Computed values

We ran HSE06 on Cu$_{9}$Cd$_{3}$SnSb$_{3}$Se$_{12}$S in #146 and found that its ΔH$_{f}$ is -0.39 eV per atom.
When Rb$_{2}$Ba$_{2}$FeNb$_{3}$O$_{12}$ in #160 is calculated with r²SCAN+U, the ΔH$_{f}$ is -2.85 eV per atom.
When FeCrWO6 in P312 is calculated with r²SCANh, the ΔH$_{f}$ is -2.18 eV per atom.
When Na$_{4}$Li$_{2}$GeSbS$_{2}$ in #132 is calculated with vdW-DF3-opt2, the ΔH$_{f}$ is -0.78 eV per atom.
We ran r2SCAN on SrPb$_{3}$O (strontium lead oxide) in #129 and found that its ΔH$_{f}$ is -1.10 eV per atom.
When Cu$_{9}$Sc$_{5}$Se$_{12}$ (copper scandium selenide) in #3 is calculated with r²SCAN+rVV10, the ΔH$_{f}$ is -1.00 eV per atom.
When CoAl5Te3O18 in C2/m is calculated with r2SCAN, the ΔH$_{f}$ is -2.18 eV per atom.
When Mg$_{2}$Zr$_{2}$WO$_{6}$(BO$_{3}$)$_{2}$ in #5 is calculated with r2SCAN, the ΔH$_{f}$ is -2.98 eV per atom.
We ran r2SCAN on MgSi$_{2}$O$_{5}$ in #37 and found that its ΔH$_{f}$ is -3.00 eV per atom.
When Bi$_{7}$Mg$_{5}$SiB$_{15}$O$_{40}$ in #1 is calculated with HSE06, the ΔH$_{f}$ is -2.24 eV per atom.
When MgNiMnF$_{6}$ (magnesium nickel manganese fluoride) in #31 is calculated with r²SCAN+U, the ΔH$_{f}$ is -3.03 eV per atom.
When Pt2Ga2Al in P3m1 is calculated with r2SCAN, the ΔH$_{f}$ is -0.79 eV per atom.
We ran r²SCAN+U on GaCrTeO$_{6}$ in #102 and found that its ΔH$_{f}$ is -1.84 eV per atom.
We ran r²SCAN+rVV10 on Pd$_{2}$P$_{3}$S in #60 and found that its ΔH$_{f}$ is -0.49 eV per atom.
We ran r²SCAN+U on BiNi2Au5O12 in Cm and found that its ΔH$_{f}$ is -0.43 eV per atom.
When HgSnAs$_{2}$ (mercury tin arsenide) in #122 is calculated with r²SCAN+rVV10, the ΔH$_{f}$ is -0.04 eV per atom.
We ran r2SCAN on PbBi6S4 in R-3m and found that its ΔH$_{f}$ is -0.28 eV per atom.
We ran r2SCAN on anatase-type SnO2 in I41/amd and found that its ΔH$_{f}$ is -1.78 eV per atom. In experiments on SnO2 (rutile, P42/mnm), the formation enthalpy is -138.8 kcal/mol, or -2.006 eV/atom.
We ran HSE06+D3 on CdI2-type SiS$_{2}$ in #164 and found that its ΔH$_{f}$ is -0.71 eV per atom. When SiS2 (Ibam) is measured, the formation enthalpy is -250 kJ/mol (298 K, thermochemical tables).
We ran r2SCAN on PbMnVO$_{5}$ (lead manganese vanadium oxide) in #55 and found that its ΔH$_{f}$ is -2.11 eV per atom.
When Li4Zn5In2SnN8 in P-42m is calculated with HSE06, the ΔH$_{f}$ is -0.10 eV per atom.
We ran r2SCAN on ScHf$_{4}$Tc$_{3}$O (scandium hafnium technetium oxide) in #123 and found that its ΔH$_{f}$ is -1.04 eV per atom.
We ran r²SCAN+rVV10 on ThFeCo$_{3}$Sn$_{3}$Sb$_{9}$ in #146 and found that its ΔH$_{f}$ is -0.20 eV per atom.
We ran r2SCAN on ZnSc8Ti9N18 in P-31m and found that its ΔH$_{f}$ is -1.93 eV per atom.
We ran r²SCAN+rVV10 on Sr$_{2}$RuC$_{18}$H$_{18}$Cl$_{6}$ in #147 and found that its ΔH$_{f}$ is -0.48 eV per atom.
When Y$_{2}$Zr$_{6}$O$_{15}$ (yttrium zirconium oxide) in #38 is calculated with r2SCAN, the ΔH$_{f}$ is -3.73 eV per atom.
We ran HSE06 on HgBeSe$_{2}$ (mercury beryllium selenide) in #122 and found that its ΔH$_{f}$ is -0.60 eV per atom.
When intermetallic K$_{4}$NaBa in #99 is calculated with revTPSS, the ΔH$_{f}$ is 0.03 eV per atom.
When CaPb2WO6 in Pa-3 is calculated with r2SCAN, the ΔH$_{f}$ is -2.16 eV per atom.
We ran r2SCAN on Li2Ba3Te2F4 in I4/mmm and found that its ΔH$_{f}$ is -3.02 eV per atom.
When SrGe$_{3}$Si$_{4}$ in #166 is calculated with r2SCAN, the ΔH$_{f}$ is -0.18 eV per atom.
We ran r2SCAN on Y2V2O7 in Fd-3m and found that its ΔH$_{f}$ is -3.26 eV per atom.